Simulation summary

DFT-HSE06 gives Bi<sub>2</sub>Pb<sub>4</sub>O<sub>7</sub> [Fmm2, orthorhombic] a theoretical band gap of 2.4 eV.
DFT-r2SCAN gives CaN<sub>2</sub> [Pa-3, cubic] a theoretical band gap of 1.3 eV.
DFT-r2SCAN gives Sn<sub>2</sub>TmLi [P4/mmm, tetragonal] (remark: 4f levels left out) a theoretical band gap of 0.0 eV.
DFT-HSE06 predicts that PtO<sub>2</sub> [C2/m, monoclinic] has a theoretical band gap of 2.3 eV. In experiments on PtO2 (P-3m1), the band gap is 1.8 eV (nanostructure, quoted from Jin et al.).
DFT-HSE06 predicts that ZnCdGeS<sub>4</sub> [I-4, tetragonal] has a theoretical band gap of 3.0 eV.
DFT-HSE06 predicts that GeAsSe [R-3m, rhombohedral] has a theoretical band gap of 0.0 eV.
DFT-HSE06 predicts that YCs<sub>3</sub>F<sub>6</sub> [I4/mmm, tetragonal] has a theoretical band gap of 7.3 eV.
DFT-r2SCAN gives Co<sub>3</sub>PrO<sub>6</sub> [Cm, monoclinic] (remark: 4f levels left out) a theoretical band gap of 1.9 eV.
an optimally tuned hybrid with spin-orbit coupling predicts that SrPbS2 [I41/amd] has a theoretical band gap of 1.7 eV.
r2SCAN+rVV10 predicts that RhAgRb<sub>2</sub>I<sub>6</sub> [I4/m, tetragonal] (nonmagnetic calculation) has a theoretical band gap of 0.8 eV.
G0W0 with spin-orbit coupling predicts that BiInCs<sub>2</sub>H<sub>2</sub> [Imm2, orthorhombic] has a theoretical band gap of 1.8 eV.
DFT-HSE06 gives LiTlO2 [R-3m] a theoretical band gap of 2.0 eV.
DFT-r2SCAN predicts that Na2CuAlSb2 [P-4m2] has a theoretical band gap of 0.0 eV.
r2SCAN+rVV10 gives InSmSe<sub>2</sub> [R-3m, rhombohedral] (remark: 4f levels left out) a theoretical band gap of 0.7 eV.
DFT-r2SCAN gives CoIrB2 [Pmc21] a theoretical band gap of 0.0 eV.
DFT-HSE06 predicts that Ba2BiTaO6 [C2/m] has a theoretical band gap of 3.5 eV. Experiment gives Ba2BiTaO6 (R-3) a band gap of 3.2 eV (film, 40 nm, optical absorption).
DD-r2SCANH with spin-orbit coupling gives Cs<sub>3</sub>BP<sub>2</sub> [C2/c, monoclinic] a theoretical band gap of 3.2 eV.
DFT-r2SCAN gives AuNa [R-3m, rhombohedral] a theoretical band gap of 0.0 eV.
DFT-HSE06 gives BaAg2TiS4 [I-42m] a theoretical band gap of 1.4 eV.
DFT-HSE06 gives Cs<sub>2</sub>Si<sub>2</sub>Se<sub>5</sub> [C2/c, monoclinic] a theoretical band gap of 3.5 eV.
DFT-PBEsol predicts that Ru<sub>4</sub>Ni<sub>16</sub>Zr<sub>3</sub>P<sub>6</sub> [Cm, monoclinic] has a theoretical band gap of 0.0 eV.
r2SCAN+rVV10 predicts that HgVAsO6 [P3] has a theoretical band gap of 1.5 eV.
DFT-HSE06 predicts that LiNaSi<sub>2</sub>C<sub>4</sub> [P3m1, trigonal] has a theoretical band gap of 2.2 eV.
DFT-HSE06 predicts that orthorhombic AuBrTe₂ [Cmcm, No. 63] has a theoretical band gap of 0.6 eV.
DFT-HSE06 predicts that Sr2UN3Cl [P63/mmc] has a theoretical band gap of 2.1 eV.
DFT-HSE06 predicts that Rb3NbTe4 [P-421c] has a theoretical band gap of 1.8 eV.
DFT-HSE06 predicts that Cd5(BO3)3I [Cm] has a theoretical band gap of 3.0 eV.
DD-r2SCANH with spin-orbit coupling gives ZrCl<sub>2</sub> [P6<sub>3</sub>/mmc, hexagonal] a theoretical band gap of 1.5 eV.
r2SCAN+rVV10 predicts that VO<sub>5</sub>P [P4/n, tetragonal] has a theoretical band gap of 2.3 eV.
DFT-HSE06 predicts that Zn2AlSbN4 [Pc] has a theoretical band gap of 2.6 eV.
DFT-HSE06 predicts that monoclinic As₄S₂SbTl [Pc, No. 7] has a theoretical band gap of 1.3 eV.
r2SCAN+rVV10 predicts that VTl<sub>2</sub>LiO<sub>4</sub> [Cmc2<sub>1</sub>, orthorhombic] has a theoretical band gap of 3.5 eV.